DFT results

Within DD-r2SCANH, neutral V(O) (next to 2 La and 2 Lu) in LaLu₃O₉Y₂ in Cm, No. 8 (30-atom host supercell) is found to have a theoretical widest band gap in the vicinity of the Fermi level of 3.669 eV and a theoretical energy of the lowest unoccupied state relative to the highest occupied state of 2.103 eV.
Within DD-RSH-CAM, Sn₃O₄ (tritin tetroxide) in P2₁/c, No. 14 is found to have a theoretical widest band gap in the vicinity of the Fermi level of 2.799 eV and a theoretical energy of the lowest unoccupied state relative to the highest occupied state of 2.799 eV. Experiment gives Sn3O4 (P21/c) a band gap of 2.46 eV (powder, nanostructure, UV-vis diffuse reflectance).
Pb(In) in Ga₅InS₆ in P3m1, No. 156 (1 in every 4 substituted) was studied in HSE06+D3(BJ) (remark: doubtful), where its theoretical widest band gap in the vicinity of the Fermi level equals 0.707 eV, its total spin moment per cell equals 0.500 μB and its largest local magnetic moment (spin contribution) equals 0.118 μB.
Si(Ga) (site 2 of 2) in GaIn₂N₃ in R3, No. 146 (1 in every 8 substituted) was studied in r2SCAN meta-GGA, where its theoretical widest band gap in the vicinity of the Fermi level equals 0.475 eV and its theoretical energy of the lowest unoccupied state relative to the highest occupied state equals 0.000 eV.
Within DFT (PBEsol), a neutral Si interstitial in Mg4SnSiO8 in C2/m (28-atom cell) (remark: doubtful) is found to have a theoretical widest band gap in the vicinity of the Fermi level of 1.432 eV.
Within r2SCAN+D4, Te(Se) in BeSe₄Zn₃ in P4̄3m, No. 215 (1 in every 16 substituted) is found to have a theoretical widest band gap in the vicinity of the Fermi level of 2.413 eV and a theoretical energy of the lowest unoccupied state relative to the highest occupied state of 2.413 eV.
BeO in P42/mnm was studied in DD-RSH-CAM, where its theoretical widest band gap in the vicinity of the Fermi level equals 11.61 eV and its theoretical energy of the lowest unoccupied state relative to the highest occupied state equals 11.61 eV. As measured, BeO (wurtzite, P63mc) has a band gap of 10.6 eV.
Within DFT (PBEsol), Cs4HBr3 in Cmmm is found to have a theoretical widest band gap in the vicinity of the Fermi level of 3.123 eV and a theoretical energy of the lowest unoccupied state relative to the highest occupied state of 3.123 eV.
A neutral Br vacancy (site 2 of 3) in Li2TlMnBr6 in P-1 (30-atom cell) was studied in B1WC, where its theoretical widest band gap in the vicinity of the Fermi level equals 2.158 eV, its theoretical energy of the lowest unoccupied state relative to the highest occupied state equals 0.000 eV, its total spin moment per cell equals 13 μB and its largest local magnetic moment (spin contribution) equals 4.256 μB.
Mg₃MoN₄ in C2/m, No. 12 was studied in r2SCAN meta-GGA, where its theoretical widest band gap in the vicinity of the Fermi level equals 2.034 eV and its theoretical energy of the lowest unoccupied state relative to the highest occupied state equals 2.034 eV.
Te(W) in WO₃ (tungstic oxide) in P4/nmm, No. 129 (1 in every 8 substituted) was studied in HSE06 hybrid DFT, where its theoretical widest band gap in the vicinity of the Fermi level equals 2.154 eV and its theoretical energy of the lowest unoccupied state relative to the highest occupied state equals 2.154 eV. Experiment gives undoped WO3 (P21/c) a band gap of 2.8 eV (approximate).
Within HSE06 hybrid DFT, Au substituting for Hg in Rb6HgS4 in P63mc (1 in 4) is found to have a theoretical widest band gap in the vicinity of the Fermi level of 1.140 eV, a theoretical energy of the lowest unoccupied state relative to the highest occupied state of 0.746 eV, a total spin moment per cell of 1 μB and a largest local magnetic moment (spin contribution) of 0.273 μB.